Simulation summary

We ran r2SCAN on Ba2TiSi2O8 in P4bm (+3% biaxial strain in the (001) plane) and found that its a is 8.808 Å, its c lattice constant is 5.057 Å, its ρ_calc is 4.289 g/cm^3, its average nearest-neighbour interatomic distance is 1.803 Å, its minimum first-shell distance around Ti is 1.687 Å and its largest Ti–ligand distance in the first coordination shell is 1.687 Å. When unstrained Ba2TiSi2O8 (P4bm) is measured, a = 8.642, c = 5.63 Å (diffraction). When unstrained Ba2TiSi2O8 (fresnoite, tetragonal, P4bm) is measured, the density is 4.446 g/cm³ (single crystal).

We ran r2SCAN+D3(BJ) on rhombohedral Si2O3H2 in R-3 (+2.4% strain applied along the [0001] axis) and found that its a is 8.810 Å, its c lattice constant is 15.12 Å, its ρ_calc is 2.082 g/cm^3, its average nearest-neighbour interatomic distance is 1.527 Å, its minimum first-shell distance around Si is 1.453 Å and its largest Si–ligand distance in the first coordination shell is 1.625 Å. When unstrained Si2O3H2 (R-3) is measured, the density is 1.88 g/cm³ (293 K). When unstrained Si2O3H2 (R-3) is measured, a = 9.053, c = 15.149 Å (29 K, diffraction).